1. TiN₃Cl₃ (P1̄), O-on-Cl substitution (OCl) (site 3 of 3), 8.33% O doping: r2SCAN+D3(BJ) calculated max. energy gap near EF 1.467 eV, calculated energy separation between the highest filled and lowest empty states 1.101 eV
2. Cs2MoCl4I2 (I4/mmm), neutral Cl vacancy, 36-atom cell: r²SCAN calculated max. energy gap near EF 0.371 eV, calculated energy separation between the highest filled and lowest empty states 0.000 eV
3. Li₂In₂STe₃ (C2), neutral vacancy on the In sublattice (VIn), cell size N_atoms = 32: evGW@r2SCAN calculated max. energy gap near EF 1.452 eV, calculated energy separation between the highest filled and lowest empty states 1.452 eV
4. K2H6SnO6 (R-3), neutral Sn vacancy, 60-atom cell: r²SCAN calculated max. energy gap near EF 3.137 eV, calculated energy separation between the highest filled and lowest empty states 3.137 eV
5. Ge (P3̄m1), Cr on a lattice site (CrGe), on 1 of 36 sublattice sites: r2SCAN50 (remark: doubtful) calculated max. energy gap near EF 2.107 eV, calculated energy separation between the highest filled and lowest empty states 2.107 eV, total magnetization of the cell 2 μB
6. BaTiAs2O8 (C2/m), neutral As vacancy, 36-atom cell: PBEsol (remark: doubtful) calculated max. energy gap near EF 0.959 eV
7. AlVO₄ (Pnc2): DD-RSH-CAM calculated max. energy gap near EF 4.428 eV, calculated energy separation between the highest filled and lowest empty states 4.428 eV
8. Mn2InTaO6 (R3): HSE06 calculated max. energy gap near EF 3.642 eV, calculated energy separation between the highest filled and lowest empty states 3.642 eV, largest local spin magnetic moment μ_spin 4.374 μB
9. K₂MnCl₄Br₂ (I4/mmm): GW (G₀W₀@r2SCAN) calculated max. energy gap near EF 2.693 eV, calculated energy separation between the highest filled and lowest empty states 2.693 eV
10. ordered HfS₀.₇₅Se₁.₂₅ (Pm), neutral vacancy on the Hf sublattice (VHf) (site 1 of 4), cell size N_atoms = 24: LDA (remark: doubtful: the cell, or its vacuum, may be too small for this result) calculated max. energy gap near EF 0.421 eV, calculated energy separation between the highest filled and lowest empty states 0.040 eV
11. ScAgH₄Cr₂O₁₀ (P1̄), neutral native H interstitial (Hᵢ), cell size N_atoms = 36: N12-SX (remark: doubtful) calculated max. energy gap near EF 2.087 eV
12. Ga₃Al₃PAs₅ (P1): HSE12 calculated max. energy gap near EF 2.263 eV, calculated energy separation between the highest filled and lowest empty states 2.263 eV
13. Cd4Zn2STe5 (Cm), Se substituting for Te (site 1 of 5), 1 in 15: r²SCAN calculated max. energy gap near EF 1.113 eV, calculated energy separation between the highest filled and lowest empty states 1.113 eV
14. PbBiO2Cl (P21/m), Ge substituting for Bi, 1 in 8: r2SCAN+rVV10 calculated max. energy gap near EF 1.380 eV, calculated energy separation between the highest filled and lowest empty states 1.380 eV [lab value: PbBiO2Cl (alloy, I4/mmm): band gap 2.4 eV (absorption edge in diffuse reflectance at ambient pressure)]
15. MgB₄ (Pnma), Br-on-B substitution (BrB) (5-fold site), on 1 of 32 sublattice sites: GW (G₀W₀@r2SCAN) calculated max. energy gap near EF 1.053 eV, calculated energy separation between the highest filled and lowest empty states 1.053 eV
16. Rb₂ScInBr₆ (R3̄): r2SCAN+rVV10 calculated max. energy gap near EF 2.404 eV, calculated energy separation between the highest filled and lowest empty states 2.404 eV